With DFT-PBE, we obtain for LiCl (P63mc) (+1.6% uniaxial strain along [0001]) (remark: without LO-TO splitting) a top zone-centre optical mode of 360 1/cm. In the lab, LiCl (Fm-3m) shows a highest zone-centre phonon of 201 cm⁻¹ (film, far-infrared transmission).

Calculations on orthorhombic GaSBr (Pmmn, No. 59) with rVV10 (remark: without LO-TO splitting) yield a top zone-centre optical mode of 306 1/cm.